Computed values

## tetragonal ordered Hf0.25Ti0.75O2 (space group #115)
DFT-LDA results
remark: doubtful: it includes the strain energy of another functional's geometry
formation energy from the elements: -3.51 eV atom⁻¹

## InGaPAs (space group P3m1), +2.25% uniaxial strain along [0001]
DFT-LDA results
average volume per atom: 23.9 Å³ per atom

## delta-tungsten carbide, at a pressure of 8 GPa
GGA-PBEsol results
average volume per atom: 10.1 Å³ per atom
lab value: WC (P-6m2) at ambient pressure: volume 10.38 Å³/atom (diffraction)

## monoclinic HfSn3S7Se (space group #6), +2% uniaxial deformation along [100]
optB88-vdW results
average volume per atom: 24.1 Å³ per atom

## rhombohedral TlCrS2 (space group #166)
GGA-PBEsol results
remark: not the ground state; doubtful
density of states within about 0.4 eV of the Fermi energy: 0.618 states/eV per atom

## VSn2S6, free-standing 2D crystal, +2% in-plane biaxial strain
r²SCAN results
density of states within about 0.2 eV of the Fermi energy: 0.108 states/eV per atom
DOS spin polarization near EF: 98.15 %
highest spin moment of any atom: 1.093 μ_B

## rhombohedral Sn5Bi (space group #166)
PET-OMat-S (machine-learned potential) results
min. optical phonon freq. at Γ (imag. as negative): 36.84 cm⁻¹

## tetragonal VCoB2 (space group #119)
r²SCAN results
average volume per atom: 8.3 Å³ per atom

## Mg2Co3O5 (space group I-4m2), at 12 GPa
GGA-PBE results
highest spin moment of any atom: 2.344 μ_B

## CdCl2-type cobalt(II) chloride
rev-vdW-DF2 results
remark: without LO-TO splitting
top zone-centre optical mode: 256 cm⁻¹

## Cd2Hg2ZnTe5 (space group R3m)
DFT-LDA results
average volume per atom: 32.4 Å³ per atom

## orthorhombic Fe5Co4Ni (space group #65)
GGA-PBE results
density of states within about 0.2 eV of the Fermi energy: 0.941 states/eV per atom
DOS spin polarization near EF: -69.43 %
highest spin moment of any atom: 2.755 μ_B

## Nb2CuAl (space group Pmmm), +1% biaxial strain in the (001) plane, other dimensions held
BLYP results
density of states within about 0.2 eV of the Fermi energy: 0.718 states/eV per atom

## cubic manganese gallium nitride (space group #221)
revPBE results
total magnetic moment per atom: 0.67 μ_B/atom

## rhombohedral Co2NiCu (space group #160)
GGA-PBEsol results
average volume per atom: 10.6 Å³ per atom

## rhombohedral bismuth nickelate (space group #161), biaxially strained by +1% in the (0001) plane
GGA-PBEsol results
strain-induced change in total energy: 1.810 meV per atom
⟨σ∥⟩ (tension positive): 2.817 GPa

## monoclinic AuAg7InSn (space group #6), -0.8% uniaxial deformation along [001]
GGA-PBEsol results
calculated Eg: 0.00 eV

## tetragonal distrontium rhodate (space group #139)
GGA-PBE results
total magnetic moment per atom: 0.14 μ_B/atom

## InS (space group R3m)
PET-OMat-S+D3(BJ) (machine-learned potential) results
bulk modulus K: 29 GPa

## cubic zinc(II) selenide (space group #216), in the ZnS lattice
GGA-PBE results
calculated Eg (direct): 1.793 eV
lab value: unstrained ZnSe (F-43m): band gap 2.7 eV (bulk)

## trigonal ordered Hf0.2Ti0.8Se2 (space group #164), biaxially strained by +2.4% in the (0001) plane
PBE+D3(BJ) results
average volume per atom: 22.0 Å³ per atom

## orthorhombic RuTa2NbO8 (space group #65)
MACE-MPA-0 (machine-learned potential) results
G_VRH: 66.33 GPa
VRH-averaged elastic modulus E: 179.9 GPa
Voigt-Reuss-Hill Poisson ratio ν_VRH: 0.356
longitudinal wave velocity of the polycrystalline aggregate: 6.093 km s⁻¹
speed of sound (shear waves, polycrystal): 2.879 km s⁻¹
Debye temperature from elastic constants: 423.4 K

## rhombohedral sodium bismuthate(V) (space group #161), input structure in space group R3c
DFT-LDA results
hole effective mass (harmonic mean over directions): 5.121 m0
ΔE (vs. R-3c phase): -15.50 meV per atom

## rhombohedral Sb2SSeTe (space group #160), ε_biax = -2.25% in the (0001) plane, all other strains zero
r2SCAN+rVV10 results
strain-induced change in total energy: 11.11 meV per atom
⟨σ∥⟩ (tension positive): -2.923 GPa